Calculated properties

vdW-DF-cx gives MgSi4Sr in P6/mmm a formation energy of -0.18 eV/atom. PET-OMat-S (machine-learned potential) predicts that AgSmTe2 in R-3m has a formation energy of -0.86 eV/atom. r2SCAN+rVV10 gives C8CrNbSi2Ti4 in Pm (remark: doubtful: it includes the strain energy of another functional's geometry) a formation energy of -0.13 eV/atom. PBEsol gives CdMg3O6Pb in R3m a formation energy of -1.68 eV/atom. r²SCAN gives Li5NiTi2 in I4/mmm a formation energy of 0.31 eV/atom. HSE06 predicts that BeMg3S2Te2 in R3m has a formation energy of -1.11 eV/atom. r²SCAN gives CCr2Ir2 in R-3m a formation energy of -0.06 eV/atom. BLYP predicts that LaSb in P4/mmm has a formation energy of -0.98 eV/atom. Measurements on LaSb (Fm-3m) find a formation enthalpy of -261.1 kJ/mol (300 K, direct-reaction isoperibol calorimetry). r²SCAN gives Al2Fe7 in P-3m1 (remark: doubtful: it includes the strain energy of another functional's geometry) a formation energy of -0.13 eV/atom. PBEsol predicts that cadmium aluminate in P-42m has a formation energy of -2.40 eV/atom. In the lab, CdAl2O4 (cubic) shows a formation enthalpy of -1916.9 kJ/mol (298 K). MACE-MPA-0 (machine-learned potential) predicts that Ca4O11Zr4 in Amm2 has a formation energy of -3.21 eV/atom. MACE-MPA-0 (machine-learned potential) predicts that Co6N in P-31m has a formation energy of 0.09 eV/atom. PBEsol predicts that SeSiY2 in R-3m has a formation energy of -1.37 eV/atom. HSE06 gives Al2La3O9Y in P3m1 a formation energy of -3.05 eV/atom. PBEsol predicts that AuCu3Sn4 in P-3m1 has a formation energy of -0.11 eV/atom. SevenNet-l3i5 (machine-learned potential) gives CuO2Sr in Cmmm a formation energy of -1.66 eV/atom. PBEsol predicts that Al3Ga2NP4 in R3m has a formation energy of -0.49 eV/atom. r2SCAN+D3(BJ) predicts that cubic CdO6Sr2W has a formation energy of -2.60 eV/atom. PBEsol gives Bi2ErLi3 in P-3m1 a formation energy of -0.70 eV/atom. PBEsol gives Ag3NbO4 in I-42m a formation energy of -1.09 eV/atom. PET-OMAD-S (machine-learned potential) gives Ba2Br6InK in R3 a formation energy of -1.86 eV/atom. PBEsol gives ZrTi5Fe4Cu2 in I4/mmm a formation energy of -0.27 eV/atom. r²SCAN predicts that Au6CuAl2 in C2/m has a formation energy of -0.20 eV/atom. r²SCAN predicts that Al2Pd5Y in I4/mmm has a formation energy of -0.97 eV/atom.